DFT results

monoclinic lanthanum orthophosphate, neutral O vacancy (VO) (site 3 of 4), cell size N$_{atoms}$ = 24 by r2SCAN meta-GGA => computed width of the largest electronic gap close to E$_F$ 3.603 eV, computed highest occupied to lowest unoccupied eigenvalue gap 3.603 eV [observed: undoped LaPO4 (P21/c): band gap = 8.7 eV]
Zn3S2Se (space group P63mc) by r2SCANh => computed width of the largest electronic gap close to E$_F$ 2.830 eV, computed highest occupied to lowest unoccupied eigenvalue gap 2.830 eV
GaSeS (space group P1), neutral Se vacancy (2-fold site), 36-atom cell by DSH => computed width of the largest electronic gap close to E$_F$ 1.910 eV, computed highest occupied to lowest unoccupied eigenvalue gap 1.910 eV
NaAgO (space group Cmme) by vdW-DF3-opt2 => computed width of the largest electronic gap close to E$_F$ 0.906 eV, computed highest occupied to lowest unoccupied eigenvalue gap 0.906 eV
MgCd$_7$S$_4$Se$_4$ (space group P1), neutral interstitial Cd (Cd$_\text{i}$), cell size N$_{atoms}$ = 32 by r2SCAN meta-GGA => computed width of the largest electronic gap close to E$_F$ 0.992 eV, computed highest occupied to lowest unoccupied eigenvalue gap 0.000 eV
Ca4Mg3H14 (space group P-62m) by DD-RSH-CAM => computed width of the largest electronic gap close to E$_F$ 4.962 eV, computed highest occupied to lowest unoccupied eigenvalue gap 4.962 eV
CaV$_2$O$_5$ (space group Pmmn) by BEEF-vdW => computed width of the largest electronic gap close to E$_F$ 2.164 eV, computed highest occupied to lowest unoccupied eigenvalue gap 0.672 eV
cinnabar-type mercury oxide by HSE06+D3(BJ) => computed width of the largest electronic gap close to E$_F$ 2.510 eV, computed highest occupied to lowest unoccupied eigenvalue gap 2.510 eV [observed: HgO (Pnma): band gap = 2.2 eV]
α-caesium tetraiodocadmate, In substitutional on Cd (InCd), 1 of 4 replaced by sX-LDA => computed width of the largest electronic gap close to E$_F$ 1.584 eV, computed highest occupied to lowest unoccupied eigenvalue gap 0.693 eV, net μ$_{spin}$ per cell 1 Bohr magnetons, largest atomic spin magnetic moment 0.347 Bohr magnetons
RbCrO3Cl (space group P21/c), neutral O interstitial, 24-atom cell by LAK => computed width of the largest electronic gap close to E$_F$ 2.651 eV, computed highest occupied to lowest unoccupied eigenvalue gap 2.651 eV
YCuO$_3$ (space group Pbcm) by DD-r2SCANH => computed width of the largest electronic gap close to E$_F$ 2.715 eV, computed highest occupied to lowest unoccupied eigenvalue gap 2.715 eV
InGa6As7 (space group I-4m2), neutral In-on-Ga antisite (site 3 of 3), 28-atom cell by DFT (PBEsol) => computed width of the largest electronic gap close to E$_F$ 0.243 eV, computed highest occupied to lowest unoccupied eigenvalue gap 0.243 eV
CdGePAs (space group Cc), S substitutional on P (SP), 1 of 8 replaced by HSE06 hybrid DFT => computed width of the largest electronic gap close to E$_F$ 0.701 eV, computed highest occupied to lowest unoccupied eigenvalue gap 0.000 eV
ZnIn$_2$GeO$_6$ (space group C2/m), neutral Zn vacancy (VZn), cell size N$_{atoms}$ = 40 by r2SCAN meta-GGA => computed width of the largest electronic gap close to E$_F$ 1.693 eV, computed highest occupied to lowest unoccupied eigenvalue gap 0.000 eV
alpha-lithia, Hf substitutional on Li (HfLi), 1 of 32 replaced by HSE06 hybrid DFT => computed width of the largest electronic gap close to E$_F$ 4.410 eV, computed highest occupied to lowest unoccupied eigenvalue gap 0.000 eV [observed: undoped Li2O (Fm-3m): band gap = 8.0 eV (single crystal)]
corundum-type indium sulphide, Sb substitutional on S (SbS), 1 of 24 replaced by HSE06 hybrid DFT => computed width of the largest electronic gap close to E$_F$ 0.661 eV, computed highest occupied to lowest unoccupied eigenvalue gap 0.661 eV, net μ$_{spin}$ per cell 1 Bohr magnetons, largest atomic spin magnetic moment 0.327 Bohr magnetons [observed: undoped In2S3 (β, I41/amd): band gap = 2.0 eV]
strontium scandate (space group Cmcm) by HSE06 hybrid DFT => computed width of the largest electronic gap close to E$_F$ 4.490 eV, computed highest occupied to lowest unoccupied eigenvalue gap 4.490 eV
Al$_6$P$_3$AsSb$_2$ (space group P3m1), neutral Sb on the As site (SbAs), cell size N$_{atoms}$ = 48 by B1WC => computed width of the largest electronic gap close to E$_F$ 0.966 eV, computed highest occupied to lowest unoccupied eigenvalue gap 0.966 eV
chalcopyrite copper aluminum sulfide, As substitutional on Al (AsAl), 1 of 8 replaced by DFT (PBEsol) => computed width of the largest electronic gap close to E$_F$ 1.195 eV, computed highest occupied to lowest unoccupied eigenvalue gap 1.195 eV [observed: undoped CuAlS2 (chalcopyrite, I-42d): band gap = 3.5 eV (298 K)]
CsRbBrI (space group P4/mmm), S substituting for Br, 1 in 8 by DFT-LDA => computed width of the largest electronic gap close to E$_F$ 3.227 eV, computed highest occupied to lowest unoccupied eigenvalue gap 0.000 eV
Mo2S3Te (space group P-3m1), neutral Te-on-S antisite (site 2 of 3), 36-atom cell by HSE06+D3(BJ) => computed width of the largest electronic gap close to E$_F$ 0.578 eV, computed highest occupied to lowest unoccupied eigenvalue gap 0.578 eV
Ba$_4$PtO$_6$ (space group R$\bar{3}$c), neutral O vacancy (VO), cell size N$_{atoms}$ = 44 by HSE06 hybrid DFT => computed width of the largest electronic gap close to E$_F$ 3.155 eV, computed highest occupied to lowest unoccupied eigenvalue gap 3.155 eV
Cd$_3$ZnSe$_3$Te (space group Pm) by DD-PBE0 => computed width of the largest electronic gap close to E$_F$ 1.541 eV, computed highest occupied to lowest unoccupied eigenvalue gap 1.541 eV
Hg2InAlCl4 (space group Cm), Tl substituting for In, 1 in 4 by mBJ => computed width of the largest electronic gap close to E$_F$ 1.428 eV, computed highest occupied to lowest unoccupied eigenvalue gap 1.428 eV
PdGeSe$_3$ (space group C2/m), Cl substitutional on Se (ClSe) (site 1 of 3), 1 of 18 replaced by r2SCAN+rVV10 => computed width of the largest electronic gap close to E$_F$ 0.895 eV, computed highest occupied to lowest unoccupied eigenvalue gap 0.000 eV
Ga$_2$AlB$_2$As$_5$ (space group R3m), Ge substitutional on Ga (GeGa) (site 2 of 2), 1 of 6 replaced by r2SCAN+D3(BJ) => computed width of the largest electronic gap close to E$_F$ 0.345 eV, computed highest occupied to lowest unoccupied eigenvalue gap 0.000 eV
YLuGe$_2$O$_7$ (space group C2) by DD-RSH-CAM => computed width of the largest electronic gap close to E$_F$ 7.710 eV, computed highest occupied to lowest unoccupied eigenvalue gap 7.710 eV
rhombohedral LN (space group R3c), K substitutional on Nb (KNb), 12.5% K-doped by HSE06 hybrid DFT (remark: doubtful) => computed width of the largest electronic gap close to E$_F$ 1.827 eV [observed: undoped LiNbO3 (trigonal, R3c): band gap = 4.0 eV]
MgCd$_2$Zn$_3$Se$_6$ (space group Cm), Ga substitutional on Cd (GaCd) (site 2 of 2), 1 of 6 replaced by DD-r2SCANH => computed width of the largest electronic gap close to E$_F$ 1.545 eV, largest atomic spin magnetic moment 0.171 Bohr magnetons
AsOF (space group P2$_1$/c), P substitutional on As (PAs), 1 of 8 replaced by GW (G0W0 from r2SCAN) => computed width of the largest electronic gap close to E$_F$ 6.484 eV, computed highest occupied to lowest unoccupied eigenvalue gap 6.484 eV
alpha-quartz GeO2 (space group P3121), Ir substituting for Ge, 1 in 9 by r2SCAN meta-GGA (remark: doubtful) => computed width of the largest electronic gap close to E$_F$ 1.392 eV [observed: undoped GeO2 (hexagonal, quartz type, P3121): band gap = 6.6 eV]
calcium tin oxide (space group R$\bar{3}$), Se substitutional on O (SeO), 1 of 24 replaced by HSE06 hybrid DFT => computed width of the largest electronic gap close to E$_F$ 3.692 eV, computed highest occupied to lowest unoccupied eigenvalue gap 3.692 eV [observed: undoped CaSnO3 (R-3): band gap = 4.4 eV (powder, optical absorption)]